Calculated properties

formula & symmetry & case & functional & remark & result & measured \\
\hline
orthorhombic thallium oxychloride & Pmmn & - & HSE06+D3 & - & cell length a 3.682 angstrom; b 4.162 angstrom; c-axis lattice parameter 8.345 angstrom; ρ 6.645 g/cc; ⟨dNN⟩ 2.326 angstrom; mean interlayer spacing ⟨d⟩ 8.345 angstrom & - \\
tetragonal AgCuAl2S4 & I-42m & Ge substituting for Al (Ge_Al), 1 in 8 & r2SCAN & - & cell length a 5.345 angstrom; c-axis lattice parameter 11.17 angstrom; average distance from the dopant site to its 4 nearest neighbors 2.422 angstrom; relative variation of the volume per atom 1.233 % & - \\
cubic CaRhCu4 & F-43m & - & r2SCAN & - & cell length a 6.965 angstrom & - \\
NbRu2Pt & P4/mmm & - & r2SCAN & - & cell length a 3.918 angstrom; c-axis lattice parameter 3.848 angstrom & - \\
tetragonal TiWCo3Al3 & P-4m2 & - & PBEsol & - & cell length a 3.733 angstrom; c-axis lattice parameter 7.384 angstrom & - \\
tetragonal Y2Ru3CoSi4 & P-4m2 & Fe substituting for Co (Fe_Co), 1 in 4 & r2SCAN & - & cell length a 4.091 angstrom; c-axis lattice parameter 9.613 angstrom; average distance from the dopant site to its 4 nearest neighbors 2.314 angstrom; relative variation of the volume per atom 0.121 % & - \\
monoclinic ordered NbAs0.25P0.75 & Cm & Te substituting for As (Te_As) (site 1 of 2), 1 in 4 & r2SCAN & - & cell length a 15.38 angstrom; b 3.398 angstrom; c-axis lattice parameter 12.07 angstrom; average distance from the dopant site to its 6 nearest neighbors 2.699 angstrom; relative variation of the volume per atom 1.397 % & - \\
Zr3RhCo2Ga3 & - & (10-10) film, about 12 Å thick (on the ordered crystal's own axes) & PBEsol & - & cell length a 3.372 angstrom; b 6.928 angstrom; ⟨dNN⟩ 2.528 angstrom; geometric thickness (center to center of the outermost atoms) 10.39 angstrom & - \\
hexagonal Sb2Te & P-3m1 & Mn substituting for Sb (site 3 of 3), 1 in 24 & r2SCAN+rVV10 & - & cell length a 4.279 angstrom; c-axis lattice parameter 17.68 angstrom; average distance from the dopant site to its 3 nearest neighbors 2.809 angstrom; relative variation of the volume per atom -2.126 % & - \\
tetragonal Mn2Ga5 & P4/mbm & - & PBEsol & - & cell length a 8.695 angstrom; c-axis lattice parameter 2.656 angstrom; ρ 7.582 g/cc; ⟨dNN⟩ 2.591 angstrom; shortest interatomic distance 2.560 angstrom & a = 8.859, c = 2.709 Å (293 K, diffraction) \\
tetragonal FeCoNi & P4/mmm & - & r2SCAN & - & cell length a 2.466 angstrom; c-axis lattice parameter 10.90 angstrom; ρ 8.692 g/cc; ⟨dNN⟩ 2.466 angstrom; shortest interatomic distance 2.466 angstrom & - \\
trigonal Sc3AsS2 & P-3m1 & - & r2SCAN & - & cell length a 3.750 angstrom; c-axis lattice parameter 9.176 angstrom; ρ 4.071 g/cc; ⟨dNN⟩ 2.643 angstrom; shortest interatomic distance 2.626 angstrom & - \\
BiAsSe3 & R3m & Si substituting for As, 1 in 7 & r2SCAN+rVV10 & doubtful: the cells may differ in a second way, such as a distortion that only some of them made, so their differences needn't come from the stated change & cell length a 4.035 angstrom; c-axis lattice parameter 28.85 angstrom; average distance from the dopant site to its 6 nearest neighbors 2.732 angstrom; relative variation of the volume per atom 4.556 % & - \\
rhombohedral IrPt3Sb8 & R-3 & Bi substituting for Sb (Bi_Sb) (next to 3 Pt and 1 Sb), 6.25% Bi & r2SCAN & - & cell length a 9.204 angstrom; c-axis lattice parameter 11.25 angstrom; average distance from the dopant site to its 4 nearest neighbors 2.783 angstrom; relative variation of the volume per atom 0.678 % & - \\
orthorhombic indium vanadate & Cmcm & Na substituting for In (Na_In), 1 in 6 & HSE06 & - & cell length a 5.657 angstrom; b 8.721 angstrom; c-axis lattice parameter 6.761 angstrom; average distance from the dopant site to its 6 nearest neighbors 2.405 angstrom; relative variation of the volume per atom 1.970 % & - \\
tetragonal La2ReO5 & I4/m & - & PBEsol & - & cell length a 8.883 angstrom; c-axis lattice parameter 5.983 angstrom; ρ 7.653 g/cc; ⟨dNN⟩ 2.099 angstrom; shortest interatomic distance 1.921 angstrom & - \\
trigonal palladium trifluoride & P321 & Cu substituting for Pd (Cu_Pd) (site 1 of 2), 1 in 9 & r2SCAN & - & cell length a 5.214 angstrom; c-axis lattice parameter 7.157 angstrom; average distance from the dopant site to its 6 nearest neighbors 1.977 angstrom; relative variation of the volume per atom -8.362 % & - \\
La3Al2 & P4/mbm & - & r2SCAN & - & cell length a 8.146 angstrom; c-axis lattice parameter 4.753 angstrom & - \\
tetragonal RbI2 & I4/mmm & - & HSE06 & - & cell length a 5.116 angstrom; c-axis lattice parameter 25.07 angstrom; ρ 3.435 g/cc; ⟨dNN⟩ 3.269 angstrom; mean shortest distance from I to any other atom 3.058 angstrom & - \\
monoclinic Sc7SnO12 & C2 & far pair & HSE06 & - & cell length a 13.95 angstrom; b 9.916 angstrom; c-axis lattice parameter 9.918 angstrom; closest separation of the Sn atom pair 4.842 angstrom & - \\
hexagonal YMnC2 & P63/mmc & Cl substituting for C (Cl_C), 1 in 16 & PBEsol & - & cell length a 3.377 angstrom; c-axis lattice parameter 9.616 angstrom; average distance from the dopant site to its nearest neighbor 2.302 angstrom; relative variation of the volume per atom 3.538 % & - \\
Nb2RhCo2 & P4/mbm & - & r2SCAN & - & cell length a 6.794 angstrom; c-axis lattice parameter 3.002 angstrom; ρ 9.744 g/cc; ⟨dNN⟩ 2.472 angstrom; shortest interatomic distance 2.421 angstrom & - \\
orthorhombic Ga3Al2B3P8 & P222 & Ge substituting for Ga (Ge_Ga) (site 2 of 2), 1 in 6 & r2SCAN & - & cell length a 5.098 angstrom; b 5.118 angstrom; c-axis lattice parameter 10.34 angstrom; average distance from the dopant site to its 4 nearest neighbors 2.358 angstrom; relative variation of the volume per atom 0.034 % & - \\
monoclinic HfGe2SiO8 & C2/m & - & HSE06 & - & cell length a 8.772 angstrom; b 5.884 angstrom; c-axis lattice parameter 4.477 angstrom & - \\